At the r2SCAN level, Ta6MoFe (I4/mmm, #139) shows a bulk modulus B of 207 GPa.

At the r2SCAN level, Ca5Ga2As6 (Pbam) shows a ρ_calc of 4.22 g/cm3, an energy relative to competing phases of -16 meV per atom and an atomisation energy per atom of 3.69 eV atom⁻¹. Measurements on it find a density of 4.218 g/cm³ (orthorhombic, X-ray density).

According to r2SCAN, the (103) surface plane of Li3MgAg6 (P4mm, #99) has an E_surf of 0.84 J m-2.

At the HSE06 level, CrTi2O5 (C2/c, #15) shows a magnetic moment per atom of 0.25 μB per atom.

According to r²SCAN+rVV10, Hg12Sn (Im-3, #204) has a magnetic moment per atom of 0.00 μB per atom.

At the r²SCAN+rVV10 level, CrZrTe4 (P2/m, #10) shows a particle elongation (Gibbs–Wulff construction) of 1.03, an ECS flatness of 2.9, a Wulff area fraction of the main facet family of 51 %, a weighted surface energy of the Wulff shape of 0.38 J m-2, a formation energy of a 5 nm nanoparticle of -0.575 eV atom⁻¹ and a Wulff shape sphericity Ψ of 0.78.

At the r2SCAN level, Ag2GeTeS2 (Cc, #9) shows a bulk modulus B of 31 GPa.

At the r²SCAN+rVV10 level, BTe (P63/mmc, #194) shows a magnetic moment per atom of 0.00 μB per atom.

According to r2SCAN, SrAu2Ga (Pnma) has a volume per atom of 22.1 Å^3/atom.

According to r2SCAN, MgAl10O16 (R3m) has a high-frequency dielectric constant ε∞ (r2SCAN) of 2.96.

According to r2SCAN, AgP2 (P21/c, #14) has an enthalpy of formation of -0.05 eV atom⁻¹. In the lab, it shows a formation enthalpy of -10.7 kcal/mol (298 K).

According to r2SCAN, Lu4MnS7 (Cm, #8) has a ρ_calc of 6.50 g/cm3, an energy relative to competing phases of 48 meV per atom and an atomisation energy per atom of 5.51 eV atom⁻¹.

According to r2SCAN, Dy5Hg2Sn (I4/mcm) (remark: 4f moments left out) has a magnetic moment per atom of 0.00 μB per atom.

According to r²SCAN+rVV10, Ag3SeF2 (P21/c, #14) has a magnetic moment per atom of 0.00 μB per atom.

At the r2SCAN level, CuScW2O8 (C2/c) shows an enthalpy of formation of -2.43 eV atom⁻¹.

At the r2SCAN level, an isolated Au impurity in monoclinic FeGe shows a solution enthalpy ΔH_sol of gold of 0.25 eV, a solution energy of Au at the solubility limit of 0.25 eV and a relaxation volume of the Au solute of 4.7 Å3.

At the r²SCAN+U level, interstitial lithium (Li_{i}) in Ba6La2Fe4O15 (Cc, #9) shows a Li binding energy (one added atom) of 0.16 eV, an insertion voltage V_ins (one Li atom added) of 0.16 V, a relaxation volume of one Li interstitial of 11.3 Å3 and a net spin moment change of the simulation cell after inserting one lithium atom of 1 μ_B.

According to r2SCAN, the (010) surface plane of Ba3TlN (C2/m, #12) has an E_surf of 0.42 J m-2.

At the r²SCAN+rVV10 level, PdGa15Ge4Sb8Te4 (Cm, #8) shows a volume per atom of 27.1 Å^3/atom.

According to r²SCAN+rVV10, Rb2Se3 (Cmc21) has a volume per atom of 33.0 Å^3/atom. Experimentally, Rb2Se3 (Cmc21) has a volume of 34.02 Å³/atom (diffraction).

According to r²SCAN+U, SrCoRuO5 (P21/c, #14) has a volume per atom of 12.5 Å^3/atom.

At the r2SCAN level, Mn8Ge (Fmmm, #69) shows a ρ_calc of 6.40 g/cm3, an energy relative to competing phases of 28 meV per atom, an atomisation energy per atom of 3.35 eV atom⁻¹ and a density of states at the Fermi level of 0.58 per eV per atom.

At the r2SCAN level, GaCrTeO6 (P42nm) shows a largest local moment of 2.40 μ_B, a magnetization of 0.00 T and an energy advantage of parallel spin alignment over the best alternative arrangement of -3 meV per magnetic atom.

According to r²SCAN+rVV10, the (111) surface plane of RuIn3 (P42/mnm, #136) has a semilocal electron affinity χ = E_vac − EC of 4.04 eV and a depth of the valence band maximum below the vacuum level in semilocal DFT of 4.30 eV.